First-principles data

formula	symmetry	system	method	remark	result	observed
VTi6SiC4	P-6m2, no. 187	-	WC	doubtful: the run may have ended in a false, metastable or unconverged electronic or spin state	density of states within about 0.4 eV of the Fermi level 0.526 states/eV per atom; largest spin moment on one atom 0.007 μB	-
Ge2SeTe	-	2D form, +2% in-plane uniaxial strain perpendicular to the shortest lattice vector, other dimensions fixed	r2SCAN+rVV10	-	electron affinity 3.63 eV	-
TaTiCSi	R3m, no. 160	-	MACE-MPA-0 (machine-learned potential)	without LO-TO splitting	top optical phonon 547 cm-1	-
SnSSe	P3m1, no. 156	P3m1 atomic arrangement with 20% mixed pairs	PBEsol+D3(BJ)	-	calculated band gap 0.44 eV	SnSSe (alloy, P-3m1): band gap = 1.59 eV (nanostructure, diffuse reflectance)